First-principles data

At the PET-OMAD-S (machine-learned potential) level, B2 TiRu (No. 221) (-0.8% isotropic strain within the (001) plane) shows a lowest optical phonon at the zone centre (negative if imaginary) of 221.5 cm⁻¹. At the LDA level, monoclinic InGaO3 (C2/m) (at 2.5 GPa) (remark: doubtful) shows a hole mass (harmonic mean over directions) of 5.115 m_e. At the r2SCAN level, YAu2Cd (No. 225) shows a volume of 21 Å³/atom. According to PBE, Hf3Sn3N8 (No. 174) has a mean electron effective mass of 0.32 m_e. At the PET-OMat-S (machine-learned potential) level, CaMgSn2 (No. 123) shows a volume of 26 Å³/atom. At the r2SCAN level, Sr4SbNbS8 (No. 12) (remark: doubtful: the average over energy may be far from the value at the Fermi level itself, and can even change the other way) shows a density of states within about 0.4 eV of the Fermi level of 0.181 states/eV per atom. At the PET-OMat-S (machine-learned potential) level, CoAgCu2 (No. 25) (+1.6% uniaxial deformation along [001]) shows an energy relative to the unstrained cell of 0.970 meV/atom and a uniaxial stress, positive in tension of 1.478 GPa. According to PET-OMat-S (machine-learned potential), wurtzite cadmium sulphide (No. 186) has an elastic constant C44 of 15.58 GPa, a Poisson's ratio (Hill average) of 0.352, a longitudinal speed of sound in a polycrystal of 4.080 km/s, a transverse speed of sound in a polycrystal of 1.951 km/s and an elastic Debye temperature of 220.0 K. As measured, CdS (P63mc) has a C44 of 15 GPa, a Poisson's ratio of 0.364 (isotropic average of measured elastic constants), a longitudinal speed of sound of 4.5 km/s (single crystal, 300 K, piezoelectrically active mode), a transverse speed of sound of 1800 m/s (hexagonal, point group 6mm, single crystal, shear mode) and a Debye temperature of 215 K (from elastic constants, low-temperature limit, T = 0). According to HSE06@PBE, LiAgCl2 (No. 166) (+1.6% axial strain along [1-100] at fixed cross-section) has a calculated band gap of 4.1 eV. At the PBEsol level, TiMo3Al2C2 (No. 156) (+1% uniaxial deformation along [0001]) (remark: doubtful: the k-mesh, or the interpolation on it, may be too coarse) shows a density of states within about 0.2 eV of the Fermi level of 0.386 states/eV per atom. According to MACE-MPA-0 (machine-learned potential), LiNiGa2 (No. 225) (in the unit cell of LiPtGa2) (remark: without LO-TO splitting) has a highest zone-center phonon frequency of 323 cm-1. According to PBE, theta-aluminum oxide has a shortest distance from Al to another atom of 1.768 Å. According to PBE, bcc nickel has a density of 8.888 g/cm³, a mean distance to the nearest neighbour of 2.424 Å, a lattice constant a of 2.799 Å and a shortest distance from Ni to another atom of 2.424 Å. Experiment gives Ni (bcc, Im-3m) a = 2.82 Å (film, for GaAs(001), epitaxial on GaAs(001), grown at 170 K). Experiment gives Ni (α) a density of 8.9 g/cm³ (293 K). According to r2SCAN, Hg2AsBr (No. 166) has a density of states within about 0.2 eV of the Fermi level of 0.309 states/eV per atom and a mean Fermi velocity of 6.730 10⁵ m/s. At the r2SCAN level, alpha-tungsten(VI) oxide (No. 129) shows a transverse speed of sound in a polycrystal of 3.810 km/s and an elastic Debye temperature of 523.2 K. When WO3 (phase not stated) is measured, the Debye temperature is 380 K (1 to 55 K, calorimetric, heat capacity). At the PBEsol level, K4ZnP2 (No. 166) (under biaxial strain of +1% in the (0001) plane, other dimensions fixed) (remark: doubtful) shows a static dielectric constant of 9. According to revPBE, Zr2PtNiSi4 (No. 6) has a density of states within about 0.2 eV of the Fermi level of 0.291 states/eV per atom. According to PBE, BaPbZr2O6 (P4/mmm) (+1% biaxial strain in the (001) plane) has a strain normal to the (001) plane of -0.553 %. At the PBE+D3 level, CsBaI3 (Pm-3m) (remark: doubtful) shows a hole mass (harmonic mean over directions) of 1.531 m_e. According to PBEsol, α-quartz GeO2 (P3221) (+2% biaxial strain in the (0001) plane) has an energy relative to the unstrained cell of 1.635 meV/atom and a mean in-plane stress, positive in tension of 1.260 GPa. At the PBE0 level, yttrium fluoride (YF3) (No. 221) shows a calculated band gap of 10.0 eV. According to r2SCAN, ScCu2GaO4 (No. 164) (-1.5% isotropic strain within the (0001) plane) (remark: without LO-TO splitting) has a highest zone-center phonon frequency of 758 cm-1. According to r2SCAN, α-Sr2VO4 (I4/mmm) (-0.75% biaxial strain in the (110) plane) has a net magnetic moment of 0.1 μB/atom. At the PBE+D3(BJ) level, SnTiSe4 (No. 164) shows an elastic constant C33 of 40.27 GPa, an elastic constant C44 of 10.83 GPa and a Poisson's ratio (Hill average) of 0.260.